Calculated properties

HfTaNbZrO8 (Cmm2), +2% uniaxial strain along [100]
functional: PET-OMat-S (machine-learned potential)
volume: 12.8 Å³/atom

epsilon-TiH₂ (I4/mmm, #139), -0.5% isotropic strain within the (110) plane
functional: DFT (PBEsol)
strain normal to the (110) plane: 0.740 %

ordered In₀.₃₇₅Ga₀.₆₂₅Te₀.₃₇₅Se₀.₆₂₅ (P3m1, #156), -0.8% isotropic strain within the (11-20) plane
functional: PBE+D3(BJ)
volume: 27.9 Å³/atom

NbTiAl10 (R-3)
functional: r2SCAN meta-GGA
formation energy: -0.24 eV/atom

TiCoAgAl (P4mm, #99), -2.4% isotropic strain within the (001) plane
functional: DFT (PBEsol)
lowest optical phonon at the zone centre (negative if imaginary): 100.0 cm⁻¹

ZnCl₂ (R-3m, #166)
functional: r2SCAN+rVV10
volume: 21.0 Å³/atom
measured: ZnCl2 (P21/c): volume = 25.33 Å³/atom (diffraction)

ordered Sr₀.₅Ca₀.₅TiO₃ (R3m, #160), lattice parameters set to BaCaTi₂O₆ values
functional: DFT (PBEsol)
mean distance to the nearest neighbour: 2.003 Å
mean distance from the Sr site to its 12 nearest neighbours: 2.789 Å

AcCl3 (P63/m), on the lattice of AcBr3
functional: DFT (PBEsol)
hole mass (harmonic mean over directions): 1.710 m_e

ZrTaSi₂ (Pmmm, #47)
functional: WC
density of states within about 0.2 eV of the Fermi level: 0.531 states/eV per atom
mean Fermi velocity: 5.663 10⁵ m/s

MgNiF4 (Cmmm)
functional: PET-OMat-S (machine-learned potential)
volume: 11.4 Å³/atom

TiSi₂O₆ (C2, #5), +2% isotropic strain within the (100) plane
functional: DFT (PBEsol)
longest distance from O to its first shell of neighbours: 1.805 Å

ordered Hf₀.₅Ti₀.₅N (C2/m, #12), +1.5% isotropic strain within the (100) plane
functional: MACE-MPA-0 (machine-learned potential)
volume: 10.9 Å³/atom

TiW₂NbSi₄ (Pmm2, #25)
functional: DFT (PBEsol)
volume: 14.7 Å³/atom

EuGeSb₂ (P3m1, #156)
functional: DFT (PBEsol)
mean Fermi velocity: 2.532 10⁵ m/s
largest spin moment on one atom: 6.691 μB

Cu₃Te₂Se (P-6m2, #187)
functional: DFT-LDA
remark: doubtful: it includes the strain energy of another functional's geometry
formation energy: 0.03 eV/atom

SnPtS₄ (C2/m, #12)
functional: PBE+D3(BJ)
remark: doubtful
hole mass (harmonic mean over directions): 0.596 m_e

B1 LaSb
functional: DFT (PBEsol)
remark: without LO-TO splitting
highest zone-center phonon frequency: 126 cm-1

Mg2TiGeO6 (R3)
functional: rigid-ion Morse (force field)
elastic constant C44: 59.90 GPa
Poisson's ratio (Hill average): 0.292
longitudinal speed of sound in a polycrystal: 8.190 km/s
transverse speed of sound in a polycrystal: 4.437 km/s
elastic Debye temperature: 678.8 K

ordered Hf₀.₅Zr₀.₅O₂ (Pc, #7)
functional: SevenNet-0 (machine-learned potential)
volume: 11.5 Å³/atom

Co₆HfZr₂Si₆ (C2/m, #12)
functional: DFT (PBE)
density of states within about 0.4 eV of the Fermi level: 0.588 states/eV per atom

NbRuMo₂ (Fm-3m, #225)
functional: DFT (PBE)
Poisson's ratio (Hill average): 0.333
longitudinal speed of sound in a polycrystal: 6.010 km/s
transverse speed of sound in a polycrystal: 3.005 km/s
elastic Debye temperature: 399.9 K

Bi₂SiO₅ (Cmc2₁, #36), [001], [100] shear strain component = +1.2%
functional: DFT (PBE)
energy relative to the unstrained cell: 0.273 meV/atom
shear stress: 0.497 GPa

Ru5Rh (C2/m), +2.4% biaxial strain in the (001) plane, other dimensions held
functional: DFT (PBEsol)
density of states within about 0.2 eV of the Fermi level: 1.111 states/eV per atom
energy relative to the unstrained cell: 35.34 meV/atom
mean in-plane stress, positive in tension: 17.22 GPa

zinc-blende GaN (F-43m), +0.8% uniaxial strain along [001]
functional: Tersoff (force field)
volume: 11.4 Å³/atom
measured: unstrained GaN (P63mc): volume = 11.52 Å³/atom (diffraction)